Simulation summary

According to HSE06+D3, Hg3S2 (P3221) has a computed band gap of 1.75 eV.

According to DFT (r2SCAN), SrLaRu4As4 (P4/mmm) has a B0 of 91 GPa.

At the r2SCAN+U+rVV10 level, monoclinic MoO2 (P21/c) (no spin) shows a cell volume per atom of 10.9 Å³ per atom. In the lab, MoO2 (P21/c) shows a volume of 10.83 Å³/atom (diffraction).

According to DFT (r2SCAN), MnGe4Te5 (P3m1) has a density of 5.45 g cm⁻³, an energy relative to competing phases of 24 meV per atom and a cohesive energy of the solid of 3.16 eV per atom.

According to r2SCAN+rVV10, KAgBi2Te4 (R-3m) has a density of 6.84 g cm⁻³, an energy relative to competing phases of 16 meV per atom and a cohesive energy of the solid of 2.85 eV per atom.

According to DFT (r2SCAN), CsYHgSe3 (Cmcm) has a formation energy of -1.46 eV per atom.

At the DFT (r2SCAN) level, O2-type LiCoO2 shows a density of 5.07 g cm⁻³, an energy relative to competing phases of 21 meV per atom and a cohesive energy of the solid of 4.73 eV per atom. Experiment gives LiCoO2 (α-NaFeO2 type, R-3m) a density of 5.06 g/cm³ (theoretical density of the crystal).

According to DFT (r2SCAN), Ba4CoRe2O12 (R-3m) has a density of 7.46 g cm⁻³, an energy relative to competing phases of -55 meV per atom and a cohesive energy of the solid of 5.74 eV per atom.

According to DFT-PBE, Cr2Pt4Ge (I4/mmm) has a largest atomic magnetic moment of 2.52 Bohr magnetons, a magnetic polarization J of 0.00 T, an absolute value of the spin polarization at EF of 0.0 % and an E(lowest non-FM order) − E(FM) of -392 meV per magnetic atom.

At the r2SCAN+rVV10 level, CoMnMoO6 (P4_2nm) shows a magnetic moment of 0.00 μB per atom.

At the DFT (r2SCAN) level, Ni5ZnGe2 (Pmm2) shows a modulus of rigidity of 39 GPa and a Young modulus of 109 GPa.

According to r2SCAN+rVV10, CsNaS3 (Cmc2_1) has a formation energy of -0.83 eV per atom.

At the DFT (r2SCAN) level, Ca3V2N5 (I4/mmm) shows a density of 3.60 g cm⁻³, an energy relative to competing phases of 161 meV per atom, a cohesive energy of the solid of 5.20 eV per atom and a DOS at the Fermi level of 0.34 per eV per atom.

At the r2SCAN+U level, MnUF7 (Imma) shows a density of 4.06 g cm⁻³ and an energy relative to competing phases of 9 meV per atom.

At the hybrid DFT (HSE06) level, Lu3Zn2P3S2 (R3m) shows a computed band gap of 0.88 eV.

At the DFT (r2SCAN) level, CdMn3Te4 (I-42m) shows a largest atomic magnetic moment of 4.38 Bohr magnetons, a magnetic polarization J of 0.00 T and an E(lowest non-FM order) − E(FM) of -72 meV per magnetic atom.

According to r2SCANh, MgZn2Be2Se5 (C2) has a cell volume per atom of 20.9 Å³ per atom.

At the DFT (r2SCAN) level, CrNp2VO6 (P2_1/c) shows a density of 9.58 g cm⁻³, an energy relative to competing phases of -1 meV per atom and a cohesive energy of the solid of 6.47 eV per atom.

According to hybrid DFT (HSE06), Pb4SnTe5 (R-3m) has a computed smallest valence-to-conduction band separation at the same k-point of 0.93 eV. In experiments on Pb0.8Sn0.2Te (alloy, Fm-3m), the band gap is 0.21 eV (300 K, p-type, near-surface region, from extrapolation of capacitance curve, electrolyte capacitance-voltage).

At the DFT (r2SCAN) level, Na2HgSnS4 (P-1) shows a density of 4.65 g cm⁻³, an energy relative to competing phases of 62 meV per atom and a cohesive energy of the solid of 2.98 eV per atom.

According to DFT (r2SCAN), LaCo2B2C (I4/mmm) has a magnetic moment of 0.00 μB per atom.

At the DFT (r2SCAN) level, Ca2MgPd2 (Immm) shows a magnetic moment of 0.00 μB per atom.

At the DFT (r2SCAN) level, Fe3V3Mo2O18 (P21/m) shows a computed smallest valence-to-conduction band separation at the same k-point of 1.69 eV.

According to a learned potential (on structures that it relaxed and DFT didn't), LuCuW2O8 (P-1) (ion: Cu, by: vacancy, directions: 1) has a Cu vacancy migration barrier along the lowest-energy path (machine-learning potential) of 1.74 eV.